DFT results

formula & space group & case & method & remark & result & experiment \\
\hline
hexagonal manganese(II) telluride & #194 & - & DFT-PBEsol & - & cell volume per atom 21.1 Å³ per atom & MnTe (Fm-3m): volume = 26.73 Å³/atom (diffraction) \\
zinc-blende cadmium sulphide & #216 & +2% uniaxial strain along [111] & GW (G0W0@LDA) & - & theoretical Eg 1.95 eV & unstrained CdS (sphalerite, F-43m): band gap = 2.42 eV (298 K) \\
rock-salt lithium chloride & #225 & +1% uniaxial strain along [111] & DFT-r2SCAN & doubtful & average nearest-neighbor distance 2.564 Å; min. Cl–1NN distance 2.564 Å; d_max from Cl to its first coordination shell 2.564 Å & - \\
rhombohedral InGaNSb & #160 & - & optB88-vdW & - & average DOS within approximately ±0.2 eV of the Fermi level 0.223 states/eV per atom; Hill-averaged shear modulus GH 21.66 GPa; modulus of elasticity (Hill average) 58.05 GPa; C11 93.61 GPa; C12 46.21 GPa; C13 39.04 GPa & - \\
KGeVO4 & Pna21 & - & DFT-r2SCAN & - & theoretical Eg sampled on the k-grid (possibly larger than the full-zone gap, set to 0 when less than 0.1 eV) 1.52 eV & - \\
monoclinic ZrGeSi & #15 & -3.6% uniaxial strain along [001] & PET-OMat-S (machine-learned potential) & - & cell volume per atom 17.3 Å³ per atom & - \\
Cd2SeTe & R-3m & - & DFT-PBE & - & cell volume per atom 26.4 Å³ per atom & - \\
SnGe7Se5Te3 & Pm & - & DFT (LDA) & - & CBM effective mass 0.26 m0 & - \\
Cs2AgTiF6 & Fm-3m & at 3 GPa & DFT-HSE06 & - & largest atomic spin magnetic moment 0.924 μ_B & - \\
tetragonal LaScAl2O6 & #123 & on the lattice of LaYAl2O6 & DFT-PBE & doubtful & hole effective mass (harmonic mean over directions) 0.858 m0 & - \\
FeB-type TiSi & Pnma & - & WC & - & average DOS within approximately ±0.2 eV of the Fermi level 0.313 states/eV per atom & - \\
tetragonal Pb3ZrTi2O9 & #123 & - & WC & - & theoretical smallest direct gap 1.627 eV & - \\